First-principles data

crystal, symmetry, system, theory, remark, result, measured
3R-WS2, -, "ultrathin sheet, 3-layer", HSE06@PBE, doubtful, ionisation energy 5.2 eV, "WS2 (R3m): ionisation energy = 5.74 eV (film, 1 layer)"
Ni2B, I4/mcm, "(101) surface, 6.4 Å film", PBE+rVV10L, -, work function 5.0 eV, -
MgZn2Te3, "P3m1, #156", "(11-20) surface plane, 6.7-Å-thick slab", r2SCAN+rVV10, -, calculated direct band gap 2.429 eV, -
HfTiGe2Si2, "F222, #22", -, PET-MAD-S 1.6 (machine-learned potential), -, mean atomic volume 16 Å3/atom, -
In3Ga2P5, "I-4m2, #119", -, r2SCAN+rVV10, -, mean atomic volume 23 Å3/atom, -
α-Al2O3, "R-3c, #167", "Sn_Al, site fraction 1/16", PBEsol, -, calculated largest gap near EF 3.433 eV; calculated E_LUMO − E_HOMO 0.000 eV, "undoped Al2O3 (α, R-3c): band gap = 8.8 eV (direct)"
Al5Ga3P7Sb, "Cm, #8", -, PBE, -, ΔHf -0.5 eV per atom, -
ZnSnO3, "C2/m, #12", "(100) surface plane, 6.3-Å-thick slab", HSE06@PBE, -, calculated E_gap 2.2 eV, ZnSnO3 (phase not stated): band gap = 3.5 eV (1e+20 carriers per cm³)
W3S3TeSe2, Cm, "sheet, 1 layer", r2SCAN+D3(BJ), -, calculated direct band gap 1.742 eV, -
spinel MnRh2O4, -, "neutral Rh_Mn, simulation box of 28 atoms", PBEsol, -, net spin magnetization integrated over the cell 1.998 μ_B; maximum atom-resolved spin moment 4.146 μ_B, -
MnCoNi2, Pmmm, -, PBEsol, not the ground state, mean atomic volume 10 Å3/atom, -
Cs2LiInBr6, "Fm-3m, #225", -, PBE, -, lattice parameter a 11.08 Å, -
YScF6, "Fm-3m, #225", "Ti_Y, site fraction 1/4", revPBE, -, net spin magnetization integrated over the cell 1 μ_B; maximum atom-resolved spin moment 0.878 μ_B, -
Sb2Ge3O9, "P6_3/m, #176", -, r2SCAN+rVV10, -, mh* (harmonic average over directions) 1.508 m0, -
TiW6, "C2/m, #12", -, SevenNet-l3i5 (machine-learned potential), -, K0 270 GPa, -
Ta5NbC3N3, "Imm2, #44", "neutral V_N (next to 5 Ta), simulation box of 36 atoms", PBEsol, -, "near-Fermi-level density of states (DOS, window half-width ≈ 0.4 eV) 0.332 states/eV per atom", -
zinc-blende HgTe, -, -, PBE, -, K0 34 GPa, bulk modulus = 42.3 GPa (zincblende)
MoIrCuAl6, I4mm, "(100) surface, 6.0 Å film", LDA, -, work function 4.6 eV, -
RbZn4As3, P4/mmm, "neutral Zn vacancy, 32-atom cell, from the pure elements", PBE, doubtful, ΔEf 0.9 eV, -
K5Cl3Br2, Immm, "(100) surface, 4.5 Å film", PBEsol, -, γ_surf 0.2 J m-2, -
WNbS2Se2, "P3m1, #156", "neutral Li_i, simulation box of 24 atoms", optB86b-vdW, doubtful, "near-Fermi-level density of states (DOS, window half-width ≈ 0.4 eV) 0.302 states/eV per atom", -
ZrNbCN, "R3m, #160", "(11-20) surface plane, 6.4-Å-thick slab", rev-vdW-DF2, -, work function 3.7 eV, -
cubic KBH4, "F-43m, #216", "(110) surface plane, 9.4-Å-thick slab", PBE, -, ionisation energy 6.5 eV, -
PbCl2, -, "Te_Cl in a sheet, x_Te = 7.14%", HSE06, -, calculated largest gap near EF 2.373 eV; calculated E_LUMO − E_HOMO 0.891 eV; net spin magnetization integrated over the cell 1 μ_B; maximum atom-resolved spin moment 0.419 μ_B, -
Zr2CN, C2/m, "(010) surface, 8.2 Å film", PBE, -, avg. NN distance rNN 2.216 Å; film thickness t from the outermost nuclear positions 6.520 Å; shortest nearest-neighbor distance 2.148 Å, -
AuCu3Sn4, "P-3m1, #164", "(10-10) surface plane, 3.6-Å-thick slab", PBEsol, -, work function 4.4 eV, -
CoNiSi2, "P2_1, #4", -, r²SCAN, -, mean atomic volume 11 Å3/atom, -
alpha-TiCl3, "R-3, #148", "ultrathin sheet, layer number N = 1", PBE+D3(BJ), -, magnetization M 0.2 μB/atom, -
TaRu, "R-3m, #166", "(11-20) surface plane, 7.3-Å-thick slab", LDA, doubtful: it includes the strain energy of another functional's geometry, γ_surf 2.7 J m-2, -
1T-HfS2, P-3m1, "sheet, 1 layer", PBE0@PBE, -, electron affinity (EA) 4.4 eV, -
PbHgSeTe, "P6_3mc, #186", "ultrathin sheet, 2-layer", HSEsol, "doubtful: the step to a band edge, which was taken from another method's bands, may not hold here", electron affinity (EA) 5.4 eV, -
BiSeI, Pnma, "(010) surface, 4.2 Å film", LDA, -, γ_surf 0.3 J m-2, -